Calculated properties

## intermetallic ZrFeRhGa (#216)
SCAN results
heat of formation: -0.6 eV per atom

## SnGe4Se3Te2 (I4mm), +2% biaxial strain in the (110) plane
MACE-MPA-0 (machine-learned potential) results
V/N: 27 A^3/atom

## α-B (R-3m)
TASK results
hole effective mass mh* harmonically averaged over directions: 0.246 m0
observed: B (β-rhombohedral, R-3m): hole mass 1.8 m_e

## Hf3Zr3Ru4Ir2 (P4/mmm)
r2SCAN+rVV10 results
computed energy gap: 0.0 eV

## beta-cristobalite SiO₂ (#122), sheared by +6.75% between the [100] and [001] axes
SG4 results
electron effective mass: 0.56 m0
observed: SiO2 (amorphous): electron mass 0.5 m_e (film, tunnelling effective mass, thermally grown thin oxide, Fowler-Nordheim tunnelling)

## intermetallic Mg₄Au₃In (#166)
HSE06 results
remark: doubtful: it includes the strain energy of another functional's geometry
heat of formation: -0.5 eV per atom

## C₃BrN (#11), pressure: 3 GPa
r2SCAN+D3(BJ) results
computed energy gap: 3.2 eV

## lead tin mercury sulfide (Pb₂Sn₂HgS₅) (#8), Cm atomic arrangement with 38% mixed pairs
HSE06 results
computed energy gap: 1.0 eV

## intermetallic Mg₄Pd₃Cd (#166)
optB88-vdW results
computed energy gap: 0.0 eV

## intermetallic Zr₂WAu (#123)
PBEsol results
heat of formation: -0.3 eV per atom

## Ti3FeO6 (Cmc21)
HSE06 results
remark: doubtful
magnetization M: 0.2 μ_B/atom

## Hg₇Se₆Te (#160)
HSE06 results
computed energy gap: 0.0 eV

## wurtzite InSb, uniaxial strain ε = +1.2% along [0001]
HSE06 results
remark: doubtful: the k-mesh, or the interpolation on it, may be too coarse
V/N: 35 A^3/atom
observed: unstrained InSb (F-43m): volume 34.12 Å³/atom (diffraction)

## intermetallic Nb₈Rh (#69)
HSE06 results
V/N: 17 A^3/atom

## intermetallic WNi₇ (#225), uniaxial strain ε = +0.8% along [111]
LDA (VWN) results
density of states within about 0.2 eV of the Fermi energy: 1.144 states/eV per atom

## AuCoS2 (R-3m)
MACE-MPA-0 (machine-learned potential) results
bulk modulus: 92 GPa

## yttrium copper germanide (Y₃Cu₄Ge₄) (#71)
PET-OMat-S (machine-learned potential) results
V/N: 18 A^3/atom

## Hf2TiRu (P4/mmm), -1.5% biaxial strain in the (001) plane
OFR2 results
remark: doubtful
strain energy per atom: 7.103 meV per atom

## TaW₃Se₆Te₂ (#187)
rev-vdW-DF2 results
mass density: 9.238 g/cc
mean nearest-neighbor separation: 2.617 Å
length of lattice vector a: 3.348 Å
c-axis lattice parameter: 27.06 Å
⟨dNN⟩ (W site, 6-fold coordination): 2.555 Å

## Fe2Ni3Cu (P4/mmm)
PBEsol results
heat of formation: 0.0 eV per atom

## potassium gold chloride (KAuCl₄) (#14), uniaxial strain ε = +0.8% along [010]
PBEsol results
electron effective mass: 0.87 m0

## intermetallic CrIr₃ (#221), sheared by +1.5% between the [110] and [001] axes
PBEsol results
mean nearest-neighbor separation: 2.656 Å
minimum first-shell distance around Cr: 2.656 Å
longest Cr bond length in the first coordination shell: 2.684 Å

## In₄BiAs₂Sb (#21), P4̄m2 ordering
TM results
computed energy gap: 0.0 eV

## cesium niobium oxide (CsNbO₃) (#160)
PBEsol results
remark: doubtful
hole effective mass mh* harmonically averaged over directions: 2.144 m0

## Cu2SO3 (P21/c), -1.6% biaxial strain in the (010) plane
PBEsol results
remark: doubtful
hole effective mass mh* harmonically averaged over directions: 3.864 m0

## PbZr₅C₃Ge₃ (#156)
LDA results
remark: doubtful: it includes the strain energy of another functional's geometry
heat of formation: 0.0 eV per atom

## Zr3TiBi4 (P3m1)
SevenNet-l3i5 (machine-learned potential) results
lowest optical phonon frequency at Γ (imaginary shown as negative): 59.45 1/cm

## In₂GeCl₆ (#164)
SCAN+rVV10 results
V/N: 25 A^3/atom

## zirconium tin selenide (ZrSn₂Se₆) (#162)
rev-vdW-DF2 results
density of states within about 0.2 eV of the Fermi energy: 0.290 states/eV per atom

## wurtzite ZnSe (P63mc)
HSE06 results
electron effective mass: 0.13 m0
observed: ZnSe (zincblende, F-43m): electron mass 0.145 m_e (300 K)

## hafnium nitride (Hf₄N₃) (#166), (0001) biaxial strain, ε = +1.5%
MACE-MPA-0 (machine-learned potential) results
strain energy per atom: 7.563 meV per atom
avg. in-plane stress (+ = tension): 6.006 GPa

## potassium sodium strontium chloride (KNaSr₂Cl₆) (#146), uniaxial strain ε = +1.5% along [112̄0]
LAK results
computed direct band gap: 5.792 eV